{"compound": "WMo3Te8", "space_group": "Imm2", "system": "-1.5% biaxial strain in the (010) plane", "method": "evGW@r2SCAN", "theoretical band gap [eV]": 1.1}
{"compound": "Ni2LaCaSi4", "space_group": "Amm2", "system": "(100) biaxial strain, ε = +2%", "method": "HSE06 hybrid DFT", "theoretical band gap [eV]": 0.0}
{"compound": "α-CaF2", "observed": "band gap 12.2 eV (fluorite, low temperature)", "method": "vdW-DF", "theoretical band gap [eV]": 7.1}
{"compound": "ε-SnCu3", "space_group": "Pmmn", "system": "(010) biaxial strain, ε = -3.6%", "observed": "unstrained SnCu3 (Cmcm): band gap 0 eV (metallic, no gap)", "method": "TM", "theoretical band gap [eV]": 0.0}
{"compound": "RuTi3", "space_group": "Immm", "system": "(001) biaxial strain, ε = -2%", "method": "HSE06 hybrid DFT", "theoretical band gap [eV]": 0.0}
{"compound": "Mo3ZrC2N2", "space_group": "Pmmm", "method": "HSE06 hybrid DFT", "theoretical band gap [eV]": 0.0}
{"compound": "Sn2PbCdS3Se", "space_group": "Pm", "system": "lattice fixed to that of PbGeSn2S3Se", "method": "HSE06 hybrid DFT", "theoretical band gap [eV]": 0.0}
{"compound": "Ga4SnSb2Te", "space_group": "I-42m", "method": "HSE06 hybrid DFT", "theoretical band gap [eV]": 0.7}
{"compound": "In5N3Sb2", "space_group": "R-3m", "method": "HSE06 hybrid DFT", "theoretical band gap [eV]": 0.0}
{"compound": "AlBP2", "space_group": "P-4m2", "system": "+1% biaxial strain parallel to (001), zero out-of-plane strain", "method": "B3LYP", "theoretical band gap [eV]": 2.2}
{"compound": "Sc4Ba3O9", "space_group": "R3", "system": "lattice fixed to that of Ba3Y4O9", "method": "DFT (PBEsol)", "theoretical band gap [eV]": 3.3}
{"compound": "Nb3Ta2Ti", "space_group": "P4/mmm", "system": "-3% strain applied along the [110] axis", "method": "optB86b-vdW", "theoretical band gap [eV]": 0.0}
{"compound": "NiZr3O", "space_group": "Cmcm", "system": "+2% biaxial strain parallel to (001), zero out-of-plane strain", "method": "DFT (PBEsol)", "theoretical band gap [eV]": 0.0}
{"compound": "SnLiN", "space_group": "P6_3mc", "method": "r2SCAN+D3(BJ)", "theoretical band gap [eV]": 1.2}
{"compound": "AlAgTi", "space_group": "P6_3/mmc", "method": "HISS", "theoretical band gap [eV]": 0.0}
{"compound": "SrHfN2", "space_group": "R-3m", "system": "on the lattice of CaHfN2", "method": "GLLB-SC", "theoretical band gap [eV]": 1.6}
{"compound": "Cu5In", "space_group": "P-6m2", "method": "HSE06 hybrid DFT", "theoretical band gap [eV]": 0.0}
{"compound": "BiSAt", "space_group": "P21/m", "method": "rVV10", "theoretical band gap [eV]": 1.1}
{"compound": "Sn2MgS2Se", "space_group": "I4/mmm", "method": "MGGAC", "theoretical band gap [eV]": 0.8}
{"compound": "W2Ta3", "space_group": "R-3m", "method": "HSE06 hybrid DFT", "theoretical band gap [eV]": 0.0}
{"compound": "Cd5SeTe4", "space_group": "I-4m2", "observed": "Cd5SeTe4 (alloy, F-43m): band gap 1.43 eV (photoluminescence)", "method": "HISS", "theoretical band gap [eV]": 1.8}
{"compound": "TiSn4S4Se6", "space_group": "P3m1", "method": "vdW-DF3-opt1", "theoretical band gap [eV]": 0.2}
{"compound": "CaKI2Br", "space_group": "P1", "system": "(001) biaxial strain, ε = +1%", "method": "GW (G0W0@r2SCAN)", "theoretical band gap [eV]": 6.4}
{"compound": "ScAg2BSe4", "space_group": "I-4", "method": "DD-r2SCANH", "theoretical band gap [eV]": 2.5}
{"compound": "chalcopyrite ZnGeP2", "space_group": "I-42d", "system": "(110) biaxial strain, ε = +1%", "observed": "unstrained ZnGeP2 (I-42d): band gap 2.2 eV", "method": "HSE06 hybrid DFT", "theoretical band gap [eV]": 2.0}
{"compound": "TaNb6Ag", "space_group": "Pm-3", "method": "r2SCAN meta-GGA", "theoretical band gap [eV]": 0.0}
{"compound": "Al2InAg3Se6", "space_group": "I-4", "method": "HSE06 hybrid DFT", "theoretical band gap [eV]": 1.8}
{"compound": "HfBa2OS3", "space_group": "Immm", "method": "HSE06 hybrid DFT", "theoretical band gap [eV]": 2.6}
{"compound": "CdPbNa2Cl6", "space_group": "R3", "system": "[1-100] axis strained by +1.5%, remaining dimensions unchanged", "method": "HSE06 hybrid DFT", "theoretical band gap [eV]": 4.5}
{"compound": "Fe2RuOsP8", "space_group": "C2/m", "system": "+1% strain applied along the [001] axis", "method": "r2SCAN0", "theoretical band gap [eV]": 2.4}
{"compound": "ScZrN", "space_group": "P-6m2", "system": "-0.75% biaxial strain in the (11-20) plane", "method": "HSE06 hybrid DFT", "theoretical band gap [eV]": 0.0}
{"compound": "In4GaP2As3", "space_group": "I-4m2", "method": "r2SCAN meta-GGA", "theoretical band gap [eV]": 0.5}